Computed values

C3 N1 Ti4 (#166) by PBEsol → cell length a 3.021 angstrom, c 29.58 angstrom
alpha-GeSe (Pnma), neutral Se vacancy, 32-atom cell by HSEsol → calculated max. energy gap near E$_F$ 0.977 eV, calculated HOMO-LUMO gap 0.977 eV; vs measured: undoped GeSe (Pnma): band gap 1.0 eV (single crystal, optical absorption)
GaAlPSb (Pmm2) by HSE06@PBE → calculated max. energy gap near E$_F$ 0.877 eV, calculated HOMO-LUMO gap 0.877 eV
(110) zinc blende SiGe surface, 4.0 Å film, hydrogen-capped by HSE06 → EA 2.56 eV
NbWSi4, (010) film, about 12 Å thick ({001} on the underlying tetragonal axes), with Al for the outermost Si by PBE → average nearest-neighbor distance 2.639 angstrom, thickness excluding van der Waals radii 10.77 angstrom, separation between a replacement atom and the closest atom in the rest of the thin film 2.674 angstrom
cubic Ti$_2$C, neutral interstitial H atom, 24-atom cell by PBEsol → maximum host-atom displacement Δr$_{max}$ 0.016 angstrom
Co2 Ni1 Si6 (#164), neutral interstitial N atom, 36-atom cell by vdW-DF-cx → density of states within about 0.4 eV of the Fermi energy 0.224 states/eV per atom
In5NP3As (Imm2), (010) surface, 8.2 Å film by LDA → ionization energy 5.08 eV
wolframite InTaO4 (P2/c), neutral O vacancy (next to 1 In and 2 Ta), 24-atom cell, from the pure elements by r2SCAN → defect formation enthalpy ΔH$_f$ 4.89 eV
(11-20) Ge1 Si2 Sn1 surface (#160), 4.1 Å film, hydrogen-capped by PBEsol → ionization energy 4.99 eV
W2S3Se (P-6m2), Cl substituting for S (site 3 of 3), 1 in 18 by PET-OMat-S (machine-learned potential) (remark: doubtful: it includes the strain energy of another functional's geometry) → energy of substitution 0.79 eV
corundum-type Ga$_2$O$_3$, neutral interstitial H atom, 40-atom cell, Ga-rich by MACE-MPA-0 (machine-learned potential) → defect formation enthalpy ΔH$_f$ 0.38 eV
WMoS2Se2 (P-6m2), neutral F interstitial, 24-atom cell, from the pure elements by PBE+D3(BJ) → defect formation enthalpy ΔH$_f$ 0.86 eV
(11-20) Ag1 Al1 surface (#187), 6.0 Å film by PBE+D3(BJ) → vacuum work function 4.06 eV
Ga3 In5 Te8 (#5) by r2SCAN → cell volume per atom 32.0 Å³ per atom
Hg5 S1 Se2 Te2 (#160) by PBE → cell length a 4.507 angstrom, c 55.31 angstrom, mass density 7.414 g/cc, average nearest-neighbor distance 2.710 angstrom, shortest interatomic distance d$_{min}$ 2.577 angstrom
RhNiAs (P4/nmm), (100) surface, 3.6 Å film by r2SCAN → vacuum work function 4.86 eV
(001) Fe surface (#225), 20.5 Å film by PET-OMat-S (machine-learned potential) → surface formation energy 2.58 J m⁻²; vs measured: Fe (bcc, Im-3m): mean surface energy 2.1 J/m²
GaAlO3 (R3m), sheet, 2 layers by r²SCAN+rVV10 (remark: doubtful) → vacuum work function 4.19 eV
(110) rock salt CaO surface, 13.7 Å film by PBE0@PBE → calculated VBM–CBM gap 4.35 eV; vs measured: bulk CaO (Fm-3m): band gap 7.0 eV
Be1 Br2 (#152), Al atom occupying a Be lattice site, 1 in 9 by PBE → c 7.176 angstrom, avg. dopant–NN distance (4 neighbors) 2.576 angstrom, change in cell volume per atom 3.430 %
Bi2 Sb2 Se1 Te5 (#10) by PBE+D3(BJ) → cell length a 7.412 angstrom, b 4.285 angstrom, c 10.32 angstrom, mass density 7.178 g/cc, average nearest-neighbor distance 3.026 angstrom, cell angle beta (conventional cell) 103.4 °
(010) Ge1 N2 Zn1 surface (#14), 6.4 Å film by PBEsol → calculated E$_g$ (direct) 1.540 eV; vs measured: bulk Ge1 N2 Zn1 (Pna21): band gap 3.2 eV
(100) Ge1 Mn2 Si1 surface (#4), 9.2 Å film by PBE → surface formation energy 1.48 J m⁻²
Y3C2I (P-3m1), (11-20) surface, 5.6 Å film by HSEsol → calculated E$_g$ (direct) 0.444 eV
SbBN2 (P-3m1), neutral B vacancy, 32-atom cell by rev-vdW-DF2 (remark: doubtful: the moment doesn't fit the electron count, so bands are partly filled on this k-mesh) → net μ$_{spin}$ per cell 1.326 Bohr magnetons, maximum site-projected spin moment 0.307 Bohr magnetons
Au1 In2 Sb2 (#2), neutral antisite Sb on the Au sublattice, 30-atom cell by PBEsol → average outward displacement of the defect's nearest neighbors 0.217 angstrom, maximum host-atom displacement Δr$_{max}$ 0.398 angstrom
CoNiGeSi (Pmc21) by SevenNet-l3i5 (machine-learned potential) → G$_{Hill}$ 43.89 GPa, isotropic Young's modulus in the Voigt–Reuss–Hill (VRH) scheme 121.1 GPa
Al3 Cu1 (#123), neutral antisite Al on the Cu sublattice, 32-atom cell, Cu-rich by LDA (remark: doubtful: it includes the strain energy of another functional's geometry) → defect formation enthalpy ΔH$_f$ 0.54 eV
(100) Al2 Ga1 P3 surface (#119), 7.7 Å film by PBE → ionization energy 5.66 eV
(0001) Ni1 Pt2 surface (#164), 19.4 Å film by PBE → vacuum work function 5.34 eV
Hf2 S3 Se3 Zr1, neutral antisite S on the Se sublattice (next to 1 Hf and 2 Zr) in a sheet, 27-atom cell by LDA → ionization energy 6.01 eV